Simulation summary

When Sn2Ir [No. 225] is calculated with SevenNet-0 (machine-learned potential), the V/N is 22.2 Å3/atom. Measurements on it find a volume of 21.22 Å³/atom (diffraction).
When Al2PSb [No. 160] (+2.25% uniaxial strain along [0001]) is calculated with vdW-DF2, the V/N is 27.0 Å3/atom.
We ran PET-OMat-S+D3(BJ) (machine-learned potential) on ZnCd3STe3 [No. 160] (+3% biaxial strain in the (11-20) plane) and found that its V/N is 31.6 Å3/atom.
When Hf6N2O [No. 162] (at 5 GPa) is calculated with MACE-MPA-0 (machine-learned potential), the V/N is 15.0 Å3/atom.
We ran DFT-PBEsol on AlZnBSe4 [No. 82] and found that its V/N is 21.5 Å3/atom.
When AlB2-type Ga2Ba is calculated with DFT (r2SCAN), the V/N is 28.8 Å3/atom.
When ScSbO4 [No. 88] is calculated with r2SCAN+D3(BJ), the V/N is 11.0 Å3/atom.
We ran HISS on AlB2-type yttrium diboride [No. 191] and found that its V/N is 12.0 Å3/atom. In experiments on it, the volume is 12.12 Å³/atom (diffraction).